Simulation summary

Calculations on As2S3 in P-1, no. 2 with HSE06+D3 yield a calculated least direct gap of 2.74 eV, a calculated band gap with spin-orbit coupling of 2.48 eV, a density of 3.53 g/cm³ and an energy above competing phases of 14 meV/atom. In the lab, As2S3 (monoclinic, P21/c) shows a band gap of 2.5 eV. In the lab, As2S3 (orpiment, P21/c) shows a density of 3.49 g/cm³ (from X-ray cell). In the lab, As2S3 (phase not stated) shows a smallest direct gap of 2.9 eV (single crystal, optical absorption and reflectivity).
Calculations on Ga2HgO4 in Fd-3m, no. 227 with HSE yield a calculated least direct gap of 2.20 eV and a calculated band gap with spin-orbit coupling of 2.12 eV.
With HSE, we obtain for U2Ca3Na6O12 in C2, no. 5 a calculated least direct gap of 3.77 eV.
Calculations on Mo4UNa4O16 in I41/a, no. 88 with HSE yield a calculated least direct gap of 2.99 eV.
With HSE, we obtain for CaZnOS in P63mc a calculated least direct gap of 4.04 eV. Experiment gives it an optical gap of 4.5 eV (the peak of the host exciton's band, not its onset, at 10 K, by luminescence excitation spectroscopy, on a powder).
With HSE, we obtain for ZrMnO3 in R3c, no. 161 a calculated least direct gap of 4.63 eV, a density of 5.32 g/cm³ and an energy above competing phases of 32 meV/atom.
Calculations on WHf2O6 in C2/m, no. 12 with r2SCAN+U+rVV10 yield a calculated least direct gap of 1.80 eV.
Calculations on NdAsO4 in P21/c, no. 14 with HSE (remark: 4f levels left out) yield a calculated least direct gap of 6.29 eV and a calculated band gap with spin-orbit coupling of 6.22 eV.